- LiK2SbCl6 [Fm-3m, #225]: PBEsol volume 26.7 Å³ per atom
- GaCu3Ni3Li [Amm2, #38]: r2SCAN volume 11.3 Å³ per atom
- Sn3GeO4 [Cm, #8], P = 2 GPa: rev-vdW-DF2 volume 16.1 Å³ per atom
- TaWMo [Fmm2], +1.5% uniaxial strain along [100]: EAM (force field) volume 16.5 Å³ per atom
- Sn2NiCu3Ag2 [Pm, #6], -1.5% equibiaxial strain in (100): PBE volume 15.8 Å³ per atom
- InGaO3 [R-3, #148]: PBEsol volume 11.2 Å³ per atom [measured: InGaO3 (P63/mmc): volume = 11.42 Å³/atom (diffraction)]
- fluorite-type PtAl2 [Fm-3m]: EAM (force field) volume 16.9 Å³ per atom [measured: volume = 17.20 Å³/atom (diffraction)]
- ZrSiO4 [F-43m, #216]: PBE (remark: doubtful) volume 23.8 Å³ per atom [measured: ZrSiO4 (I41/amd): volume = 10.94 Å³/atom (diffraction)]
- α-GeTe: PBE volume 28.1 Å³ per atom [measured: GeTe (Fm-3m): volume = 27.16 Å³/atom (diffraction)]
- FeNi [Fmmm, #69]: MACE-MPA-0 (machine-learned potential) volume 11.5 Å³ per atom [measured: FeNi (P4/mmm): volume = 11.49 Å³/atom (diffraction)]
- alpha-quartz SiO2 [P3121, #152]: PBEsol volume 12.9 Å³ per atom [measured: volume = 12.56 Å³/atom (diffraction)]
- Sn2TiSe6 [C2/m, #12], uniaxial strain ∥ [010]: -1.5%: PBE+D3(BJ) volume 23.8 Å³ per atom